Calculated properties

Na2ScSbSe4 (P2/m) was studied in LDA, where its theoretical band gap equals 1.15 eV. Rb2Li2CaZnSe4 (C222) (applied [010]–[001] shear of +3.38%) was studied in HSE06, where its theoretical band gap equals 3.05 eV. Within r2SCAN+D3(BJ), the calcium tin oxide Ca2Sn3O8 (C2/m) (under uniaxial strain of +2% in the [010] direction) is found to have a theoretical band gap of 3.19 eV. the barium zirconium tin oxide Ba2ZrSnO6 (Fm-3m) was studied in HSE06, where its theoretical band gap equals 5.94 eV. In the lab, BaZr0.5Sn0.5O3 (alloy, Pm-3m) shows a band gap of 4.2 eV (UV-vis diffuse reflectance at room temperature). Within HISS, Ba4FeCoO6 (C2/m) is found to have a theoretical band gap of 2.56 eV. CuSnS3 (R-3) (-2.25% uniaxial strain along [0001], other dimensions held) was studied in optB88-vdW, where its theoretical band gap equals 0.00 eV. SiO2 (C2221) was studied in DD-r2SCANH, where its theoretical band gap equals 10.56 eV. In experiments on SiO2 (phase not stated), the band gap is 9.0 eV (indirect). Within RS-DDH, zircon-type HfSiO4 (applied [110]–[001] shear of +3%) is found to have a theoretical band gap of 7.97 eV. Experimentally, unstrained HfSiO4 (amorphous) has a band gap of 6.0 eV.